Computed values

Crystal & Symmetry & Case & Theory & Remark & Theoretical VBM–CBM gap [eV] & lab value \\
\hline
Zn$_{2}$P & Fm$\bar{3}$m, #225 & - & HSE & - & 0.00 & - \\
Y$_{2}$Sc$_{2}$As$_{3}$S & Cmmm, #65 & - & HSE & - & 0.00 & - \\
AuRhCuZn & F$\bar{4}$3m, #216 & - & GGA-PBEsol & - & 0.00 & - \\
CaRh3Ga2 & P6/mmm & on the lattice of LaRh3Ga2 & GGA-PBEsol & - & 0.00 & - \\
In$_{4}$NAs$_{3}$ & P3m1, #156 & - & AM05 & - & 0.00 & - \\
CdGa$_{2}$SiO$_{6}$ & R3, #146 & - & HSE & - & 4.16 & - \\
InGaN$_{2}$ & P$\bar{4}$m2, #115 & - & HSE & - & 1.38 & In0.5Ga0.5N (alloy, wurtzite, P63mc): band gap = 1.75 eV (film, 295 K, optical absorption) \\
CuAuSb4 & Fdd2 & - & HSE & - & 0.00 & - \\
hexagonal tricobalt nitride & - & +0.75% uniaxial strain along [0001] & r²SCAN & - & 0.00 & - \\
FeNi$_{2}$ZnN & P4/mmm, #123 & - & HSE12s & doubtful & 0.00 & - \\
SiCl$_{3}$ & R$\bar{3}$, #148 & - & LDA & - & 4.65 & - \\
Li$_{7}$TaO$_{6}$ & R3, #146 & -1.2% uniaxial strain along [0001] & r²SCAN50+SOC & - & 9.46 & - \\
Ru2Cu2Zn3Cd & Fmmm & +2% biaxial strain in the (001) plane & HSE & - & 0.00 & - \\
silicon carbide & P4$_{2}$/mnm, #136 & +1.6% biaxial strain in the (001) plane, other dimensions held & r²SCAN & - & 2.46 & unstrained SiC (6H, P63mc): band gap = 3.0 eV (298 K) \\
Cd$_{2}$AlBiO$_{6}$ & R3, #146 & - & HSE & - & 2.03 & - \\
In4AlAs3Sb2 & R3m & +1.5% biaxial strain in the (0001) plane & optB88-vdW & - & 0.00 & - \\